At the DFT (r2SCAN) level, VRu3 (R-3m) shows a V/N of 14 Å³ per atom.
According to hybrid DFT (HSE06), LaV15F48 (R-3) has a V/N of 14 Å³ per atom.
At the DFT (r2SCAN) level, BaPbHf2O6 (Fm-3m) shows a V/N of 14 Å³ per atom.
At the DFT (r2SCAN) level, BaLa2Sb2 (P4/mbm) shows a V/N of 36 Å³ per atom.
At the r2SCAN+rVV10 level, Tc3Ge2As (Pnma) shows a V/N of 15 Å³ per atom.
According to r2SCAN+rVV10, ordered Sn0.5Ge8.5As (R3m) has a V/N of 23 Å³ per atom.
According to HSEsol, Na2Li2Sr2CaSi2N6 (Cm) has a V/N of 13 Å³ per atom.
At the HSE06+D3 level, gamma-In2Se3 shows a V/N of 28 Å³ per atom. In experiments on In2Se3 (P61), the volume is 28.22 Å³/atom (diffraction).
According to r2SCAN+D4, V2MoO8 (P-3m1) has a V/N of 14 Å³ per atom. In experiments on V2MoO8 (Cmm2), the volume is 13.18 Å³/atom (diffraction).
According to DFT (r2SCAN), Mn2Co8Ir10B (R-3m) has a V/N of 13 Å³ per atom.
According to DFT (r2SCAN), Hf2Co3Be (R-3m) has a V/N of 13 Å³ per atom.
At the DFT (r2SCAN) level, Ba2Nb5O9 (P4/mmm) shows a V/N of 13 Å³ per atom. Measurements on it find a volume of 13.29 Å³/atom (diffraction).
At the DFT (r2SCAN) level, CoGe2As4 (P-3m1) shows a V/N of 21 Å³ per atom.
According to PBE0, BaY2AlO4N (I4/mcm) has a V/N of 14 Å³ per atom.
At the r2SCAN+rVV10 level, GaAlSeS2 (P-3m1) shows a V/N of 21 Å³ per atom.
At the DFT (r2SCAN) level, Na6WO4(O2)2 (Fd-3m) shows a V/N of 17 Å³ per atom.